Calculated properties

## Pb₅CdS₆ (lead cadmium sulfide) (No. 164)
DFT-PBEsol results
volume: 24.6 Å³ per atom

## TiSb₂P₂ (No. 38)
rMS-RPBEl results
volume: 21.6 Å³ per atom

## Cu₃In intermetallic (No. 139)
DFT-r2SCAN results
volume: 13.8 Å³ per atom

## Zr₁₂Mn₂CuAu intermetallic (No. 65)
DFT-r2SCAN results
volume: 20.2 Å³ per atom

## NbMo₄CuAl₂ intermetallic (No. 6)
r²SCAN+D3(BJ) results
volume: 15.0 Å³ per atom

## MoPt2S5Te (Cm)
rev-vdW-DF2 results
volume: 20.8 Å³ per atom

## ordered Hf₀.₅Zr₀.₅SiSe₄ (No. 82)
DFT-HSE06 results
volume: 21.7 Å³ per atom

## Ca₂GaAl₂ intermetallic (No. 12)
PET-OMat-S (machine-learned potential) results
volume: 24.4 Å³ per atom

## Mn₂Pd₃Au₆ intermetallic (No. 12)
DFT-PBEsol results
volume: 15.9 Å³ per atom

## Mn₄IrPt₃Sn₄ intermetallic (No. 215)
PET-OMat-S (machine-learned potential) results
volume: 19.8 Å³ per atom

## Hf₃TaSe₈ (hafnium tantalum selenide) (No. 10)
r²SCAN+D3(BJ) results
volume: 24.3 Å³ per atom

## Ti₂NiAl intermetallic (No. 139)
DFT-PBEsol results
volume: 14.2 Å³ per atom

## ordered CsZn₀.₅Cd₀.₅As (No. 115)
PET-OMAD-S (machine-learned potential) results
volume: 29.0 Å³ per atom

## ordered Hf₄Al₁.₅Ga₀.₅S (No. 1)
DFT-PBEsol results
remark: doubtful: it relaxed to a cell whose proportions differ from the given one's by over 8%
volume: 18.7 Å³ per atom

## AlSbO₄ (aluminium antimonate) (No. 12)
DFT-r2SCAN results
volume: 11.7 Å³ per atom

## Ti₂NbWCu₂ intermetallic (No. 99)
PET-OMat-S (machine-learned potential) results
volume: 15.3 Å³ per atom

## MnNiFe₆Co₆ intermetallic (No. 38)
DFT-PBEsol results
volume: 11.0 Å³ per atom

## Ca₃Sn intermetallic (No. 176)
PET-OMat-S (machine-learned potential) results
volume: 32.1 Å³ per atom

## Zr2CoNi3Ge3 (Amm2)
DFT-PBEsol results
volume: 13.9 Å³ per atom

## Ti2GaGe3 (Pm)
DFT-PBEsol results
volume: 15.6 Å³ per atom

## Zr₂ZnN (zirconium zinc nitride) (No. 63)
DFT-r2SCAN results
volume: 15.6 Å³ per atom

## zinc-blende indium monophosphide
Vashishta (force field) results
volume: 25.3 Å³ per atom
experiment: volume 25.41 Å³/atom (diffraction)

## Cd₂MgSSe₂ (No. 44)
DFT-HSE06 results
volume: 26.8 Å³ per atom

## antiperovskite Mn4N (Pm-3m)
PET-OMat-S (machine-learned potential) results
volume: 10.5 Å³ per atom
experiment: volume 11.57 Å³/atom (diffraction)

## ordered Ti₅Si₀.₅Ge₀.₅ (No. 12)
PET-OMAD-S (machine-learned potential) results
volume: 15.7 Å³ per atom

## Mo3Ti2S5Se5 (Cm)
r²SCAN+rVV10 results
volume: 20.3 Å³ per atom

## MnFe₂PtCo₂ intermetallic (No. 10)
DFT-r2SCAN results
volume: 12.7 Å³ per atom

## AlHgCdCuS₄ (No. 82)
DFT-HSE06 results
volume: 21.8 Å³ per atom

## CaCu₂Ge (calcium copper germanide) (No. 194)
DFT-PBEsol results
volume: 18.0 Å³ per atom

## CdSiO₃ (cadmium metasilicate) (No. 148)
DFT-PBEsol results
volume: 10.4 Å³ per atom
experiment: CdSiO3 (P21/c): volume 12.62 Å³/atom (293 K, diffraction)

## SnGa₆Cu₃Ca₃Si₂ (No. 5)
DFT-PBEsol results
volume: 18.3 Å³ per atom

## Li₂BaAs₂ (lithium barium arsenide) (No. 139)
DFT-PBEsol results
volume: 21.6 Å³ per atom